First-principles data

[PBEsol on HSE06 bands+SOC] Y2AlN3 (yttrium aluminum nitride) (P-3m1): directionally averaged electron mobility at 300 K = 454.8 cm²/Vs, electron mobility in the ab plane at 300 K = 457.2 cm²/Vs, μ_e along c at 300 K = 449.9 cm²/Vs, μ_p at 300 K (isotropic average) = 246.8 cm²/Vs, hole mobility perpendicular to the c axis at 300 K = 167.2 cm²/Vs, μ_h along c at 300 K = 406.0 cm²/Vs
[HSE06@PBE] cubic K2SiF6 (Fm-3m), at 12 GPa: theoretical lowest direct band-gap energy E_dir = 11.35 eV [measured: K2SiF6 (Fm-3m) at ambient pressure: optical gap 9.6 eV (powder, 7.3 K, exciton peak in synchrotron VUV luminescence excitation spectrum)]
[MACE-MPA-0 (machine-learned potential)] Ni3CdP (Pm-3m): formation energy from the elements = -0.12 eV/atom
[PBE+D3(BJ)] ZnSiN2 (zinc silicon nitride) (R3m), (0001) in-plane biaxial strain of +1.5%, no out-of-plane cell relaxation: average nearest-neighbor distance = 1.793 Å, shortest bond length from Si to its first coordination sphere = 1.660 Å, distance from Si to its farthest first-shell neighbor = 1.660 Å